DFT results

Within r²SCAN, rhombohedral CdAlAsSe (space group R3m, No. 160) is found to have a crystal density of 4.79 g/cm³, an E_compound − E_competing phases of 15 meV atom⁻¹ and an E_coh of 3.20 eV atom⁻¹.
LiBeN (space group P21/c) (element: Li, temperature: 900, vacancies: 2) was studied in PET-MAD corrected by r²SCAN, by classical dynamics, where its log10 Li self-diffusivity (or upper limit) in MD simulations with a DFT-corrected force field at T = 900 K and 2% Li-site vacancy concentration equals -7.00 cm²/s, its log10 partial ionic conductivity of lithium at 900 K with 2% of Li sites unoccupied (DFT-corrected force-field MD, value or upper bound) equals -1.70 S/cm and its activation energy of lithium self-diffusion with 2% vacancies on the lithium sublattice from molecular dynamics with a DFT-corrected interatomic potential equals 0.57 eV.
rhombohedral DyUN2 (space group R-3m, No. 166) was studied in r²SCAN, where its shear modulus equals 110 GPa and its Young's modulus of elasticity equals 274 GPa.
rhombohedral Ce3As2N2 (space group R-3m, No. 166) was studied in r²SCAN, where its mean atomic volume equals 21 Å^3/atom.
In experiments on KNa3Al4Si4O16 (nepheline, hexagonal, P63), the bulk modulus is 49.3 GPa (298 K, adiabatic, Hill average from measured single-crystal stiffnesses, ultrasonic pulse). monoclinic KNa3Al4Si4O16 (space group P21, No. 4) was studied in r²SCAN+rVV10, where its incompressibility equals 53 GPa.
spinel cobalt ferrite was studied in r²SCAN+U, where its computed bandgap equals 0.9 eV.
double perovskite strontium copper tellurate was studied in spin-polarised G0W0 from HSE06 (with r²SCAN+U's spin-orbit coupling added), where its splitting between majority- and minority-spin CBMs (HSE06-based G0W0, SOC included) equals 0.00 eV, its Eg (HSE06+G0W0+SOC) equals 4.62 eV and its separation between the CBM and the lowest empty d state in spin-orbit-corrected one-shot GW starting from HSE06 equals 0.00 eV.
Ag2Cr2O7 (space group P-1) was studied in HSE06, where its computed bandgap equals 2.5 eV.
Within r²SCAN, Ta4Fe4Si7 (space group I4/mmm) is found to have an incompressibility of 207 GPa.
Within HSE06, monoclinic AgCdInPo3 (space group Cm, No. 8) is found to have a computed bandgap of 0.0 eV.
Within r²SCAN, cubic FeCo10B3 (space group Fm-3m, No. 225) is found to have a shear modulus of 85 GPa and a Young's modulus of elasticity of 227 GPa.
As measured, NdTiGe (P4/nmm) has a volume of 22.06 Å³/atom (diffraction). Within PBEsol, tetragonal NdTiGe (space group P4/nmm, No. 129) is found to have a mean atomic volume of 22 Å^3/atom.
Within r²SCAN, monoclinic Ag2SiSe3 (space group P21/c, No. 14) is found to have a net magnetic moment μ of 0.0 Bohr magnetons per atom.
Within r²SCAN, orthorhombic La3Pd4Zn4(0 0 1) (space group Immm, No. 71) is found to have a surface energy of 1.1 J/m^2.
Within AFQMC on cohesion (against r²SCAN), trigonal CaCu2S2 (space group P-3m1, No. 164) is found to have an auxiliary-field quantum Monte Carlo correction to the cohesive energy of -0.18 eV atom⁻¹.
Within r²SCAN, rhombohedral Ni2Sb3 (space group R-3c, No. 167) is found to have a crystal density of 8.13 g/cm³, an E_compound − E_competing phases of 39 meV atom⁻¹, an E_coh of 3.57 eV atom⁻¹ and a DOS at the Fermi level of 0.48 per eV per atom.
Sr3GaN3 (space group P63/m) was studied in HSE06, where its computed bandgap equals 1.4 eV.
Experiment gives Co2FeGa (Fm-3m) a saturation moment per atom of 1.29 μB (at 4.2 or 5 K). Within r²SCAN, Heusler Co2FeGa is found to have a largest atomic magnetic moment of 2.95 Bohr magnetons, a magnetization of 1.32 T and an absolute DOS spin polarization at EF of 6.4 %.
Within r²SCAN, manganese nickel nitride antiperovskite is found to have a crystal density of 6.75 g/cm³, an E_compound − E_competing phases of 53 meV atom⁻¹, an E_coh of 4.19 eV atom⁻¹ and a DOS at the Fermi level of 0.56 per eV per atom.
rock-salt yttrium monophosphide(1 0 0) was studied in r²SCAN+rVV10, where its vacuum work function equals 4.1 eV.
cubic PtBe4Al (space group F-43m, No. 216) was studied in r²SCAN, where its net magnetic moment μ equals 0.0 Bohr magnetons per atom.
triclinic Fe8O9 (space group P1, No. 1) was studied in r²SCAN+U, where its mean atomic volume equals 11 Å^3/atom.
Within r²SCAN, cubic Ti3Ni4As4 (space group P-43m, No. 215) is found to have a computed smallest direct gap of 0.96 eV and a bandgap calculated with spin–orbit coupling (SOC) of 0.89 eV.
tetragonal KLiS (space group P4/nmm, No. 129) was studied in HSE06, where its computed smallest direct gap equals 4.30 eV.